Computed values

| formula | symmetry | system | method | remark | result | lab value |
|---|---|---|---|---|---|---|
| HfTl2Se3 | P21/m | - | r²SCAN | - | volume 28.7 Å³/atom | volume = 27.78 Å³/atom (296 K, diffraction) |
| GaFrP(100) surface | Immm | t_film = 3.9 Å | r²SCAN | - | calculated band gap 1.77 eV | - |
| Ga4InNAs4 | R3m | Cd-for-Ga substitution (site 1 of 4), 1 in every 16 substituted | r2SCANh | doubtful | net spin moment of the cell 0.250 μB; largest spin moment on one atom 0.020 μB | - |
| Zr5Ag | P4/mmm | neutral H interstitial, 24-atom cell | r2SCAN+rVV10 | - | density of states within about 0.4 eV of the Fermi level 0.974 states/eV per atom | - |
| manganese aluminum | Pm-3m | Be-for-Mn substitution, 6.25% Be substitution | PBEsol+DMFT | - | largest lasting moment of a d shell in the paramagnet 2.328 μB; largest instantaneous moment of a d shell 2.767 μB | - |
| FeLa2MgO6 | R-3 | neutral Fe antisite on the Mg site, 40-atom supercell, elemental reference states | GGA-PBEsol | - | formation energy 2.84 eV | - |
| orthorhombic Cu2GeSe3 | Imm2 | As substituting for Se (next to 3 Cu and 1 Ge), 1 in 15 | SG4 | doubtful: it includes the strain energy of another functional's geometry | substitution energy 0.87 eV | - |
| Pt4Rh4Mo | I4/mmm | neutral Rh antisite on the Pt site, 27-atom supercell, elemental reference states | r2SCAN+SOC | doubtful: it includes the strain energy of another functional's geometry | formation energy 0.01 eV | - |
| D03 AlCu3 | - | Ru-for-Al substitution, 1 in every 8 substituted | GGA-PBEsol | - | substitution energy 1.97 eV | - |
| GaCu2Pt5 | Pbam | Pd-for-Cu substitution, 1 in every 8 substituted | r2SCAN+rVV10+SOC | doubtful: it includes the strain energy of another functional's geometry | substitution energy 0.26 eV | - |
| Lu2O2Se | P63/mmc | - | r²SCAN | - | formation energy -3.36 eV/atom | - |
| Mo2Ta3 | I4/mmm | neutral Mo vacancy, supercell size: 25 atoms, chemical potential limit: Mo-rich | r2SCAN+SOC | - | formation energy 3.33 eV | - |
| NiAg11Sn4 | Pmm2 | - | r²SCAN | - | density of states within about 0.4 eV of the Fermi level 0.324 states/eV per atom | - |
| RbFr4Br5 | Immm | - | HSE | - | volume 50.7 Å³/atom | - |
| Al2V5 | C2/m | - | PET-OMat-S (machine-learned potential) | - | lowest optical phonon at the zone centre (negative if imaginary) 151.0 cm⁻¹ | - |
| Pd5VAs | P4/mmm | neutral Pd vacancy (12-fold site), 28-atom supercell, elemental reference states | r2SCAN+rVV10 | - | formation energy 2.16 eV | - |